Formula; Space group; Case; Functional; Remark; Result; lab value
rhombohedral Y₂FeAl₃; R-3m, No. 166; -; optB88-vdW; -; "average DOS within approximately ±0.2 eV of the Fermi level 0.864 states/eV per atom; spin polarization near E_F -25.92 %; largest local magnetic moment (spin contribution) 2.219 μ_B"; -
AlB2-type CrB₂; P6/mmm, No. 191; -; PBEsol; -; "average DOS within approximately ±0.2 eV of the Fermi level 0.765 states/eV per atom; mean Fermi velocity ⟨v_F⟩ 2.817 10⁵ m/s; spin polarization near E_F 46.11 %; largest local magnetic moment (spin contribution) 0.947 μ_B"; ordered moment 0.5 μB (for Cr, in a cycloidal order, by neutron scattering, on a very thin sample)
monoclinic Pt₃NiSi₄; Pm, No. 6; +3% biaxial strain in the (001) plane; RPBE; -; average DOS within approximately ±0.2 eV of the Fermi level 0.255 states/eV per atom; -
trigonal HfZrTiN₃; P3m1, No. 156; -1% uniaxial strain along [0001]; LDA; -; average DOS within approximately ±0.2 eV of the Fermi level 0.333 states/eV per atom; -
tetragonal Ag₃In₃N₂Bi₂; P4mm, No. 99; -; PBE; -; average DOS within approximately ±0.2 eV of the Fermi level 0.428 states/eV per atom; -
cubic Sc₃BPb; Pm-3m, No. 221; +1.5% shear strain between [110] and [001]; WC; -; average DOS within approximately ±0.2 eV of the Fermi level 0.275 states/eV per atom; -
TiAl; Cmmm; on the lattice of MoAl; WC; -; average DOS within approximately ±0.2 eV of the Fermi level 1.067 states/eV per atom; -
tetragonal Mn₂Ni; P4/nmm, No. 129; -; PBEsol; -; "average DOS within approximately ±0.2 eV of the Fermi level 1.343 states/eV per atom; spin polarization near E_F 10.61 %; largest local magnetic moment (spin contribution) 0.871 μ_B"; -
AuMnSn; F-43m; -; PBEsol; -; "average DOS within approximately ±0.2 eV of the Fermi level 0.294 states/eV per atom; mean Fermi velocity ⟨v_F⟩ 8.226 10⁵ m/s; spin polarization near E_F 31.95 %; largest local magnetic moment (spin contribution) 4.022 μ_B"; ordered moment 3.8 μB (for Mn)
hexagonal Ti₂InC; P6₃/mmc, No. 194; -; r2SCAN; -; average DOS within approximately ±0.2 eV of the Fermi level 0.285 states/eV per atom; -
CuSn3; C2/m; at 6 GPa; PBE; -; average DOS within approximately ±0.2 eV of the Fermi level 0.432 states/eV per atom; -
B2 RuAl; -; -; r2SCAN; -; "average DOS within approximately ±0.2 eV of the Fermi level 0.757 states/eV per atom; mean Fermi velocity ⟨v_F⟩ 5.814 10⁵ m/s; Drude plasma energy ħω_p averaged over directions 8.053 eV; direction-averaged ρλ 5.519 10⁻¹⁶ Ω m²"; -
rhombohedral MgGa₅P₄; R3m, No. 160; -; r2SCAN+rVV10; -; average DOS within approximately ±0.2 eV of the Fermi level 0.286 states/eV per atom; -
hexagonal Ba; P6₃/mmc, No. 194; -; PBEsol; -; average DOS within approximately ±0.2 eV of the Fermi level 1.679 states/eV per atom; -
hexagonal Ti₆AlSb; P-6m2, No. 187; at 7.5 GPa; revTPSS; -; average DOS within approximately ±0.2 eV of the Fermi level 0.983 states/eV per atom; -
WMoSiN; Pmm2; -; LDA (VWN); -; "average DOS within approximately ±0.2 eV of the Fermi level 0.424 states/eV per atom; mean Fermi velocity ⟨v_F⟩ 3.676 10⁵ m/s"; -
cubic AgCuNiIn; F-43m, No. 216; -; PBEsol; -; "average DOS within approximately ±0.2 eV of the Fermi level 0.439 states/eV per atom; mean Fermi velocity ⟨v_F⟩ 8.107 10⁵ m/s; c11 142.6 GPa; c12 142.3 GPa; c44 72.33 GPa"; -
monoclinic WOsP₄; Cm, No. 8; -; PBE; -; average DOS within approximately ±0.2 eV of the Fermi level 0.165 states/eV per atom; -
orthorhombic ZrTaSiGe; Pmm2, No. 25; -; PBE; -; average DOS within approximately ±0.2 eV of the Fermi level 0.429 states/eV per atom; -
orthorhombic ScFeRh; Imma, No. 74; -1.5% biaxial strain in the (001) plane; PBE; -; "average DOS within approximately ±0.2 eV of the Fermi level 0.836 states/eV per atom; spin polarization near E_F 4.64 %; largest local magnetic moment (spin contribution) 2.131 μ_B; energy relative to the unstrained structure 4.609 meV atom⁻¹; average in-plane stress (σ_xx + σ_yy)/2 (tensile > 0) -3.134 GPa"; -
hexagonal Cu₆ZnGe; P-6m2, No. 187; +1.6% biaxial strain in the (0001) plane; PBEsol; -; "average DOS within approximately ±0.2 eV of the Fermi level 0.320 states/eV per atom; energy relative to the unstrained structure 4.990 meV atom⁻¹; average in-plane stress (σ_xx + σ_yy)/2 (tensile > 0) 4.084 GPa"; -
tetragonal Ba₂FeNbO₆; P4/mmm, No. 123; +3% uniaxial strain along [100]; PBE; not the ground state; "average DOS within approximately ±0.2 eV of the Fermi level 0.245 states/eV per atom; spin polarization near E_F -37.89 %; largest local magnetic moment (spin contribution) 3.470 μ_B"; -
Ca2ZrTaO6; P4/mmm; -; PBEsol; -; average DOS within approximately ±0.2 eV of the Fermi level 0.189 states/eV per atom; -
WC-type MoN; P-6m2, No. 187; -; r2SCAN; -; "average DOS within approximately ±0.2 eV of the Fermi level 0.533 states/eV per atom; mean Fermi velocity ⟨v_F⟩ 6.438 10⁵ m/s"; -
cubic Sn₂AuIn; Fm-3m, No. 225; -; PBE; doubtful; "average DOS within approximately ±0.2 eV of the Fermi level 0.412 states/eV per atom; mean Fermi velocity ⟨v_F⟩ 7.727 10⁵ m/s"; -
trigonal Nb₂CO; P3m1, No. 156; -; PBE; -; "average DOS within approximately ±0.2 eV of the Fermi level 0.290 states/eV per atom; mean Fermi velocity ⟨v_F⟩ 2.775 10⁵ m/s; isotropic shear modulus μ (Hill approximation) 43.68 GPa; E_VRH 121.8 GPa; c11 216.4 GPa; c12 166.0 GPa"; -
Ag; Fm-3m; -; r2SCAN; -; "average DOS within approximately ±0.2 eV of the Fermi level 0.258 states/eV per atom; mean Fermi velocity ⟨v_F⟩ 14.70 10⁵ m/s; isotropic shear modulus μ (Hill approximation) 29.38 GPa; E_VRH 80.51 GPa; c11 124.2 GPa; c12 93.18 GPa"; shear modulus 30.3 GPa (fcc), Young's modulus 75.8 GPa (fcc), C11 120 GPa (fcc, single crystal, 298 K), C12 93 GPa (cubic, single crystal, 298 K, adiabatic)
breithauptite (NiSb); -; started as P63/mmc; r2SCAN; -; "average DOS within approximately ±0.2 eV of the Fermi level 0.453 states/eV per atom; mean Fermi velocity ⟨v_F⟩ 6.589 10⁵ m/s"; -
trigonal Ga₂Al₂N₃As; P3m1, No. 156; -; PBE+D3(BJ); doubtful: the average over energy may be far from the value at the Fermi level itself, and can even change the other way; average DOS within approximately ±0.2 eV of the Fermi level 0.112 states/eV per atom; -
cubic Zr₃Cu; Pm-3m, No. 221; -; r2SCAN; -; "average DOS within approximately ±0.2 eV of the Fermi level 1.225 states/eV per atom; mean Fermi velocity ⟨v_F⟩ 2.800 10⁵ m/s"; -
rhombohedral ordered ZnS₀.₅Se₀.₅; R-3m, No. 166; -; SCAN; -; average DOS within approximately ±0.2 eV of the Fermi level 0.143 states/eV per atom; -
NaMoO2; R-3m; -; r2SCAN; -; "average DOS within approximately ±0.2 eV of the Fermi level 0.256 states/eV per atom; mean Fermi velocity ⟨v_F⟩ 6.525 10⁵ m/s"; -